DFT results

Formula	Space group	System	Theory	Remark	Result	experiment
Ba1 Hf1 O6 Sr1 Ti1	#216	-	GW (G0W0 from PBE)	-	theoretical energy gap 4.05 eV	-
hcp Ru	P63/mmc	+0.5% biaxial strain in the (0001) plane	optB88-vdW	-	lowest optical phonon frequency at Γ (imaginary shown as negative) 185.7 cm⁻¹	-
hexagonal indium(III) nitride	-	under biaxial strain of -1.5% in the (10$\bar{1}$0) plane	GFN1-xTB (tight binding)	-	energy relative to the unstrained structure 3.138 meV atom⁻¹; mean biaxial stress (tension positive) -1.951 GPa	-
Hf1 S6 Zr2	#164	under biaxial strain of -1.5% in the (0001) plane	DFT-PBEsol	-	volume 18.2 Å³ per atom	-
cubic La2O3	Ia-3	+0.8% biaxial strain in the (111) plane	DFT-r2SCAN	without LO-TO splitting	ω$_{max}$(Γ) 511 cm⁻¹	unstrained La2O3 (P-3m1): highest zone-centre phonon 408 cm⁻¹ (single crystal, Raman spectroscopy)
Ni3 Pt1 Si4	#146	at 12 GPa	DFT (LDA)	-	lattice parameter a 6.368 Å; c lattice constant 7.679 Å; mass density 8.931 g/cm^3; average distance from each atom to its closest neighbor 2.309 Å; minimum distance from Ni to its nearest neighbors 2.287 Å; maximum distance from Ni to its first-shell neighbors 2.879 Å	-
Al1 C1 Ta1 Zr1	#164	-	r2SCAN+rVV10	-	N(E) within ~0.4 eV of E$_F$ 0.339 states/eV per atom	-
α-quartz silicon dioxide	#154	+1% strain applied along the [0001] axis	DFT-PBEsol	-	CBM effective mass 1.43 mₑ	SiO2 (amorphous): electron mass 0.5 m_e (film, tunnelling effective mass, thermally grown thin oxide, Fowler-Nordheim tunnelling)